DFT results

## ordered Ta₀.₂₅Nb₀.₇₅Co₂ (R3m)
CHGNet 0.3.0 (machine-learned potential) results
volume: 12.8 Å³ per atom

## SnS₂ (tin(IV) sulfide) (I-42d)
r2SCAN results
remark: without LO-TO splitting
highest zone-center phonon: 357 cm⁻¹
experiment: SnS2 (P-3m1): highest zone-centre phonon = 339 cm⁻¹ (single crystal, room-temperature far-infrared reflectivity)

## h-tungstic oxide (P6/mmm)
PBEsol results
remark: doubtful: it includes the strain energy of another functional's geometry
formation energy: -2.16 eV per atom
experiment: WO3 (P21/c): formation enthalpy = -842.9 kJ/mol

## HgSiNP (P3m1)
rSCAN results
formation energy: 0.07 eV per atom

## ZrNbO₄ (R-3m)
PBEsol results
density of states within about 0.2 eV of the Fermi level: 0.909 states/eV per atom

## ordered Hg₀.₅Zn₀.₅Se (P6₃mc)
Stillinger-Weber (force field) results
bulk modulus: 59 GPa

## 24R-carborundum, -1% biaxial strain parallel to (0001)
PBEsol results
volume: 10.2 Å³ per atom
experiment: unstrained SiC (24-layer polytype, R3m): volume = 10.37 Å³/atom (diffraction)

## Ca₃AsP (Pm-3m)
PET-OMAD-S (machine-learned potential) results
volume: 30.8 Å³ per atom

## LiBiTi₂O₆ (Pmm2)
rSCAN results
calculated band gap: 3.08 eV

## TaNbO₅ (P2/m)
PBEsol results
remark: doubtful
electron effective mass: 0.41 electron masses

## rock-salt ferrous oxide, +1.6% biaxial strain parallel to (111)
LDA results
density of states within about 0.2 eV of the Fermi level: 0.588 states/eV per atom
mean Fermi velocity: 3.226 10⁵ m/s
spin polarisation near the Fermi level: -98.15 %
largest spin moment on one atom: 3.678 μB
energy relative to the unstrained cell: 2.805 meV/atom
mean in-plane stress, positive in tension: 2.970 GPa
experiment: FeO (Fm-3m): ordered moment = 4.03 μB (for Fe, for the composition Fe₀.₉₉O, at 8 K, by neutron diffraction, on a powder)

## Ni₄TiSiO₈ (F-43m), +1.6% [001] uniaxial strain
PBEsol results
density: 5.360 g/cm³
mean distance to the nearest neighbour: 1.824 Å
shortest distance from O to its first shell of neighbours: 1.675 Å
longest distance from O to its first shell of neighbours: 2.017 Å
mean transverse strain: -0.526 %

## Ta₂AgCu₃ (P3m1)
EAM (force field) results
lowest optical phonon at the zone centre (negative if imaginary): 23.44 cm⁻¹

## Ta4AlGeC2 (P-6m2)
LDA results
volume: 13.8 Å³ per atom

## Ti6AlSiC4 (P-6m2), +3% biaxial strain in the (0001) plane, other dimensions held
r²SCAN+D3(BJ)-ATM results
remark: doubtful: the average over energy may be far from the value at the Fermi level itself, and can even change the other way
density of states within about 0.4 eV of the Fermi level: 0.310 states/eV per atom

## Mn2CoPd (P4/mmm)
PET-OMat-S (machine-learned potential) results
remark: without LO-TO splitting
highest zone-center phonon: 274 cm⁻¹

## SiGe₂N₄ (P2₁/m)
PBEsol results
calculated band gap: 2.89 eV

## W2CuNiAl8 (P4/mmm)
r2SCAN results
calculated band gap: 0.00 eV

## CeRh₂P₂ (P4/nmm)
revPBE results
density of states within about 0.2 eV of the Fermi level: 0.969 states/eV per atom

## Cd₂SiMoO₇ (Cm), -2% [010] uniaxial strain
MACE-MPA-0 (machine-learned potential) results
energy relative to the unstrained cell: 0.944 meV/atom
uniaxial stress, positive in tension: -1.046 GPa

## Sr₂BiTaO₆ (Pmm2)
rVV10 results
remark: doubtful
hole mass (harmonic mean over directions): 1.149 m_e

## Hg₂PCl (R3m)
PBE results
density of states within about 0.2 eV of the Fermi level: 0.152 states/eV per atom
mean Fermi velocity: 3.751 10⁵ m/s

## NiAg (R-3m)
r2SCAN results
remark: doubtful: it includes the strain energy of another functional's geometry
energy relative to the Cmmm structure: -41.40 meV/atom

## ordered W₀.₅Mo₀.₅O₃ (Cmm2), -1.5% [001] uniaxial strain
r2SCAN results
calculated smallest direct gap: 1.655 eV

## ordered Al₀.₂₅In₀.₇₅N (Cm), -1.5% biaxial strain parallel to (010)
SCAN results
calculated band gap: 0.83 eV

## Sb₂Te₃ (antimony tritelluride) (R-3m), -1% biaxial strain parallel to (0001)
PBE+D3(BJ) results
volume: 31.2 Å³ per atom
experiment: unstrained Sb2Te3 (R-3m): volume = 31.97 Å³/atom (302 K, diffraction)

## ordered GeS₁.₅Se₀.₅ (Imm2)
MACE-MPA-0 (machine-learned potential) results
bulk modulus: 57 GPa

## ε-silver vanadium oxide (C2/m), -1.5% [001] uniaxial strain
PBE results
longest distance from Ag to its first shell of neighbours: 2.419 Å
mean transverse strain: 0.442 %

## Gd₂Mn₁₂Co₅ (R-3m)
PBE+U results
lattice constant a: 8.596 Å
lattice constant c: 11.85 Å

## NiPtAl₆ (P-6m2)
PW91 results
density of states within about 0.2 eV of the Fermi level: 0.489 states/eV per atom

## Li6AsPO8 (P23)
SevenNet-l3i5 (machine-learned potential) results
formation energy: -2.05 eV per atom

## PbCd₄S₄Se (I-4m2)
LDA results
formation energy: -0.56 eV per atom